In5Cu7Zr (Imm2) was studied in r2SCAN meta-GGA, where its bare intraband plasma frequency ħω_p equals 4.42 eV, its minimum unscreened plasma energy over polarizations equals 4.00 eV, its energy of the lowest-lying plasmon equals 12.70 eV, its plasmonic quality factor −ε_1/ε_2 at 633 nm equals 0.17, its fraction of incident sunlight absorbed by an opaque specimen equals 36 % and its VLT (10 nm film) equals 23 %.
Within r2SCAN meta-GGA, AcNiSbH (P3m1) is found to have a bare intraband plasma frequency ħω_p of 3.70 eV, a minimum unscreened plasma energy over polarizations of 3.48 eV, an energy of the lowest-lying plasmon of 12.73 eV, a fraction of incident sunlight absorbed by an opaque specimen of 60 %, a VLT (10 nm film) of 49 % and a bandwidth of hyperbolic dispersion of 0.00 eV.
Sc3Pd4 (R-3) was studied in r2SCAN meta-GGA, where its bare intraband plasma frequency ħω_p equals 3.13 eV, its minimum unscreened plasma energy over polarizations equals 3.05 eV, its energy of the lowest-lying plasmon equals 10.18 eV, its plasmonic quality factor −ε_1/ε_2 at 633 nm equals 0.09, its fraction of incident sunlight absorbed by an opaque specimen equals 42 % and its VLT (10 nm film) equals 37 %.
LaAgAs2 (Fmm2) was studied in r2SCAN meta-GGA, where its bare intraband plasma frequency ħω_p equals 3.00 eV, its minimum unscreened plasma energy over polarizations equals 0.69 eV, its energy of the lowest-lying plasmon equals 13.80 eV, its fraction of incident sunlight absorbed by an opaque specimen equals 55 %, its VLT (10 nm film) equals 28 % and its bandwidth of hyperbolic dispersion equals 0.42 eV.
Within r2SCAN meta-GGA, SrAg3Al3 (P21/m) is found to have a bare intraband plasma frequency ħω_p of 3.82 eV, a minimum unscreened plasma energy over polarizations of 3.24 eV, an energy of the lowest-lying plasmon of 10.91 eV, a plasmonic quality factor −ε_1/ε_2 at 633 nm of 0.44, a fraction of incident sunlight absorbed by an opaque specimen of 32 % and a VLT (10 nm film) of 21 %.
Within r2SCAN meta-GGA, CoFeAcB2 (I-4m2) is found to have a bare intraband plasma frequency ħω_p of 2.49 eV, an energy of the lowest-lying plasmon of 13.30 eV, a fraction of incident sunlight absorbed by an opaque specimen of 52 %, a VLT (10 nm film) of 33 %, a bandwidth of hyperbolic dispersion of 0.00 eV and an average interband dielectric loss factor ε″ over the 800–2500 nm band of 25.
Within r2SCAN meta-GGA, AlRu4Ti3 (R-3m) is found to have a bare intraband plasma frequency ħω_p of 3.99 eV, a minimum unscreened plasma energy over polarizations of 3.91 eV, an energy of the lowest-lying plasmon of 16.09 eV, a fraction of incident sunlight absorbed by an opaque specimen of 45 %, a VLT (10 nm film) of 11 % and a bandwidth of hyperbolic dispersion of 0.00 eV.
Within r2SCAN meta-GGA, Mg2YAs2 (P-3m1) is found to have a bare intraband plasma frequency ħω_p of 3.84 eV, a minimum unscreened plasma energy over polarizations of 0.85 eV, an energy of the lowest-lying plasmon of 15.01 eV, an interband transition threshold of 0.66 eV, a fraction of incident sunlight absorbed by an opaque specimen of 61 % and a VLT (10 nm film) of 64 %.
Experimentally, Au2Pb (Fd-3m) has a plasma energy of 3.9 eV (single crystal, reflectivity). Within r2SCAN meta-GGA, Au2Pb (Fd-3m) is found to have a bare intraband plasma frequency ħω_p of 2.75 eV, an energy of the lowest-lying plasmon of 12.06 eV, a plasmonic quality factor −ε_1/ε_2 at 633 nm of 0.22, a fraction of incident sunlight absorbed by an opaque specimen of 34 %, a VLT (10 nm film) of 20 % and an average interband dielectric loss factor ε″ over the 800–2500 nm band of 69.
InPtNd (P-62m) was studied in r2SCAN meta-GGA, where its bare intraband plasma frequency ħω_p equals 3.60 eV, its minimum unscreened plasma energy over polarizations equals 3.08 eV, its energy of the lowest-lying plasmon equals 13.56 eV, its fraction of incident sunlight absorbed by an opaque specimen equals 45 %, its VLT (10 nm film) equals 24 % and its bandwidth of hyperbolic dispersion equals 0.00 eV.
Within r2SCAN meta-GGA, La2Ni2Ga3 (C2/m) is found to have a bare intraband plasma frequency ħω_p of 3.76 eV, a minimum unscreened plasma energy over polarizations of 3.17 eV, an energy of the lowest-lying plasmon of 13.10 eV, a plasmonic quality factor −ε_1/ε_2 at 633 nm of 0.06, a fraction of incident sunlight absorbed by an opaque specimen of 40 % and a VLT (10 nm film) of 24 %.
Within r2SCAN meta-GGA, Cu3TeS4 (Pmn21) is found to have a bare intraband plasma frequency ħω_p of 1.89 eV, a minimum unscreened plasma energy over polarizations of 1.60 eV, an energy of the lowest-lying plasmon of 8.22 eV, a fraction of incident sunlight absorbed by an opaque specimen of 58 %, a VLT (10 nm film) of 34 % and a bandwidth of hyperbolic dispersion of 0.00 eV.
Ga3Zn2Ag2 (C2/m) was studied in r2SCAN meta-GGA, where its bare intraband plasma frequency ħω_p equals 7.52 eV, its minimum unscreened plasma energy over polarizations equals 5.89 eV, its energy of the lowest-lying plasmon equals 12.31 eV, its plasmonic quality factor −ε_1/ε_2 at 633 nm equals 1.1, its fraction of incident sunlight absorbed by an opaque specimen equals 20 % and its VLT (10 nm film) equals 15 %.
Within r²SCAN+U, MnLaSrO4 (I4mm) is found to have a bare intraband plasma frequency ħω_p of 1.77 eV, a minimum unscreened plasma energy over polarizations of 0.41 eV, an energy of the lowest-lying plasmon of 12.13 eV, an interband transition threshold of 0.42 eV, a fraction of incident sunlight absorbed by an opaque specimen of 82 % and a VLT (10 nm film) of 86 %.
Within r2SCAN meta-GGA, AgZr2Mg (P4mm) is found to have a bare intraband plasma frequency ħω_p of 3.99 eV, an energy of the lowest-lying plasmon of 12.88 eV, a plasmonic quality factor −ε_1/ε_2 at 633 nm of 0.35, a fraction of incident sunlight absorbed by an opaque specimen of 39 %, a VLT (10 nm film) of 21 % and a bandwidth of hyperbolic dispersion of 0.00 eV.
PdNi2Ti2 (P4/mbm) was studied in r2SCAN meta-GGA, where its bare intraband plasma frequency ħω_p equals 2.81 eV, its minimum unscreened plasma energy over polarizations equals 2.28 eV, its energy of the lowest-lying plasmon equals 11.14 eV, its fraction of incident sunlight absorbed by an opaque specimen equals 42 %, its VLT (10 nm film) equals 19 % and its bandwidth of hyperbolic dispersion equals 0.00 eV.
Zn2CuHf (F-43m) was studied in r2SCAN meta-GGA, where its bare intraband plasma frequency ħω_p equals 5.74 eV, its energy of the lowest-lying plasmon equals 14.27 eV, its interband transition threshold equals 0.47 eV, its plasmonic quality factor −ε_1/ε_2 at 633 nm equals 0.09, its fraction of incident sunlight absorbed by an opaque specimen equals 46 % and its VLT (10 nm film) equals 29 %.
ZnPd2Hf (Fm-3m) was studied in r2SCAN meta-GGA, where its bare intraband plasma frequency ħω_p equals 5.69 eV, its energy of the lowest-lying plasmon equals 12.89 eV, its plasmonic quality factor −ε_1/ε_2 at 633 nm equals 0.62, its fraction of incident sunlight absorbed by an opaque specimen equals 37 %, its VLT (10 nm film) equals 55 % and its average interband dielectric loss factor ε″ over the 800–2500 nm band equals 35.
Within r2SCAN meta-GGA, ZnIrRhMg (F-43m) is found to have a bare intraband plasma frequency ħω_p of 7.30 eV, an energy of the lowest-lying plasmon of 16.30 eV, a plasmonic quality factor −ε_1/ε_2 at 633 nm of 0.55, a fraction of incident sunlight absorbed by an opaque specimen of 31 %, a VLT (10 nm film) of 39 % and an average interband dielectric loss factor ε″ over the 800–2500 nm band of 16.
Within r2SCAN meta-GGA, AlPdMgBa (R3m) is found to have a bare intraband plasma frequency ħω_p of 4.39 eV, a minimum unscreened plasma energy over polarizations of 1.91 eV, an energy of the lowest-lying plasmon of 2.77 eV, a transparency window width above the plasmon energy of 0.00 eV, a plasmonic quality factor −ε_1/ε_2 at 633 nm of 1.2 and a fraction of incident sunlight absorbed by an opaque specimen of 39 %.
PdIrTi2 (P4/mmm) was studied in r2SCAN meta-GGA, where its bare intraband plasma frequency ħω_p equals 4.28 eV, its minimum unscreened plasma energy over polarizations equals 2.40 eV, its energy of the lowest-lying plasmon equals 11.78 eV, its plasmonic quality factor −ε_1/ε_2 at 633 nm equals 0.05, its fraction of incident sunlight absorbed by an opaque specimen equals 41 % and its VLT (10 nm film) equals 23 %.
Zn2Ag3Y (P63/mmc) was studied in r2SCAN meta-GGA, where its bare intraband plasma frequency ħω_p equals 5.73 eV, its minimum unscreened plasma energy over polarizations equals 5.68 eV, its energy of the lowest-lying plasmon equals 9.55 eV, its plasmonic quality factor −ε_1/ε_2 at 633 nm equals 1.5, its fraction of incident sunlight absorbed by an opaque specimen equals 27 % and its VLT (10 nm film) equals 39 %.
Pt2PdMg3 (Cmmm) was studied in r2SCAN meta-GGA, where its bare intraband plasma frequency ħω_p equals 6.49 eV, its minimum unscreened plasma energy over polarizations equals 5.87 eV, its energy of the lowest-lying plasmon equals 15.53 eV, its plasmonic quality factor −ε_1/ε_2 at 633 nm equals 0.74, its fraction of incident sunlight absorbed by an opaque specimen equals 30 % and its VLT (10 nm film) equals 30 %.
NiBa2C2 (P-3m1) was studied in r2SCAN meta-GGA, where its bare intraband plasma frequency ħω_p equals 3.22 eV, its minimum unscreened plasma energy over polarizations equals 1.93 eV, its energy of the lowest-lying plasmon equals 7.86 eV, its fraction of incident sunlight absorbed by an opaque specimen equals 63 %, its VLT (10 nm film) equals 45 % and its bandwidth of hyperbolic dispersion equals 0.11 eV.
MoPd6Cu (P4/mmm) was studied in r2SCAN meta-GGA, where its bare intraband plasma frequency ħω_p equals 3.19 eV, its minimum unscreened plasma energy over polarizations equals 2.13 eV, its energy of the lowest-lying plasmon equals 8.37 eV, its plasmonic quality factor −ε_1/ε_2 at 633 nm equals 0.41, its fraction of incident sunlight absorbed by an opaque specimen equals 31 % and its VLT (10 nm film) equals 12 %.
Pt9Sc2Sr (R-3m) was studied in r2SCAN meta-GGA, where its bare intraband plasma frequency ħω_p equals 3.63 eV, its minimum unscreened plasma energy over polarizations equals 2.62 eV, its plasmonic quality factor −ε_1/ε_2 at 633 nm equals 0.40, its fraction of incident sunlight absorbed by an opaque specimen equals 35 %, its VLT (10 nm film) equals 19 % and its bandwidth of hyperbolic dispersion equals 0.00 eV.
MnP-type RhAs was studied in r2SCAN meta-GGA, where its bare intraband plasma frequency ħω_p equals 3.18 eV, its minimum unscreened plasma energy over polarizations equals 2.53 eV, its energy of the lowest-lying plasmon equals 21.59 eV, its fraction of incident sunlight absorbed by an opaque specimen equals 48 %, its VLT (10 nm film) equals 21 % and its bandwidth of hyperbolic dispersion equals 0.00 eV.
Mo3Ta4Ti4 (C2/m) was studied in r2SCAN meta-GGA, where its bare intraband plasma frequency ħω_p equals 3.48 eV, its minimum unscreened plasma energy over polarizations equals 2.58 eV, its energy of the lowest-lying plasmon equals 10.05 eV, its plasmonic quality factor −ε_1/ε_2 at 633 nm equals 0.08, its fraction of incident sunlight absorbed by an opaque specimen equals 37 % and its VLT (10 nm film) equals 20 %.
CuNi4Si (C2/m) was studied in r2SCAN meta-GGA, where its bare intraband plasma frequency ħω_p equals 5.00 eV, its minimum unscreened plasma energy over polarizations equals 4.68 eV, its energy of the lowest-lying plasmon equals 18.67 eV, its plasmonic quality factor −ε_1/ε_2 at 633 nm equals 0.54, its fraction of incident sunlight absorbed by an opaque specimen equals 35 % and its VLT (10 nm film) equals 30 %.
Within r2SCAN meta-GGA, Ti4CuZnN2 (P-6m2) is found to have a bare intraband plasma frequency ħω_p of 3.24 eV, a minimum unscreened plasma energy over polarizations of 1.86 eV, an energy of the lowest-lying plasmon of 15.67 eV, a fraction of incident sunlight absorbed by an opaque specimen of 44 %, a VLT (10 nm film) of 26 % and a bandwidth of hyperbolic dispersion of 0.00 eV.
Within r2SCAN meta-GGA, C14 Os2Sm is found to have a bare intraband plasma frequency ħω_p of 4.01 eV, an energy of the lowest-lying plasmon of 15.22 eV, a plasmonic quality factor −ε_1/ε_2 at 633 nm of 0.14, a fraction of incident sunlight absorbed by an opaque specimen of 37 %, a VLT (10 nm film) of 15 % and a bandwidth of hyperbolic dispersion of 0.00 eV.
Bi2PtPd3 (Immm) was studied in r2SCAN meta-GGA, where its bare intraband plasma frequency ħω_p equals 4.20 eV, its minimum unscreened plasma energy over polarizations equals 3.79 eV, its energy of the lowest-lying plasmon equals 12.55 eV, its plasmonic quality factor −ε_1/ε_2 at 633 nm equals 0.34, its fraction of incident sunlight absorbed by an opaque specimen equals 34 % and its VLT (10 nm film) equals 18 %.